Computed values

| Crystal | Space group | Case | measured | Theory | Remark | Result |
|---|---|---|---|---|---|---|
| Al5Ru8Ti3 | I4mm, #107 | neutral ruthenium vacancy (VRu) (site 4 of 4), 32-atom cell | - | r2SCAN+rVV10 | - | density of electronic states g(E) within roughly 0.4 eV on either side of the Fermi level 0.576 states/eV per atom |
| Au4AgBa2Sb3 | C222, #21 | magnesium-for-gold substitution (MgAu) (site 3 of 3), 1 in 12 | - | PET-OMAD-S (machine-learned potential) | - | substitution energy 0.3 eV |
| Al3MnZr3Si2 | P-62m, #189 | - | - | r²SCAN | - | density of electronic states g(E) within roughly 0.4 eV on either side of the Fermi level 0.477 states/eV per atom |
| SnCdP2 chalcopyrite | - | sodium-for-cadmium substitution (NaCd), 1 in 10 | - | r²SCAN | - | substitution energy 0.9 eV |
| AgLuBaS3 | Cmcm, #63 | - | - | HSE06 | - | computed bandgap energy 2.4 eV |
| Sc5Cu4Al | - | (101) film, about 13 Å thick ({510} on the underlying cubic axes), with Au for the outermost Cu | - | GAM | - | computed bandgap energy 0.0 eV |
| cubic Laves phase Rh2Yb | - | neutral rhodium-on-ytterbium antisite (RhYb), 24-atom cell, Yb-rich | - | PBEsol | doubtful | formation energy E_f 3.7 eV |
| VNbF6 | Fm-3m, #225 | molybdenum-for-niobium substitution (Mo_Nb), 1 in 4 | - | HSE06 | not the ground state | net μ_spin per cell 11 μ_B; max. atomic spin moment m_s 2.624 μ_B |
| (010) Mo3Nb2Ti surface | Cmm2, #35 | 11.3 Å film | - | HSE03 | doubtful: it includes the strain energy of another functional's geometry | surface energy γ 2.7 J/m^2 |
| spinel V2MgO4 | - | - | ordered moment = 0.47 μB (for V, the component along c, at a low temperature, by neutron diffraction, on a single crystal) | vdW-DF | not the ground state | density of electronic states g(E) within roughly 0.4 eV on either side of the Fermi level 0.587 states/eV per atom; spin polarisation in the vicinity of the Fermi level 89.81 %; max. atomic spin moment m_s 1.830 μ_B |
| Fe2Pt3 | Fdd2 | - | - | mBEEF | - | total magnetic moment per atom 1.5 μB/atom |
| GaPt5Mg | P4/mmm, #123 | indium-for-gallium substitution (InGa), 1 in 4 | - | PBEsol | - | density of electronic states g(E) within roughly 0.4 eV on either side of the Fermi level 0.765 states/eV per atom |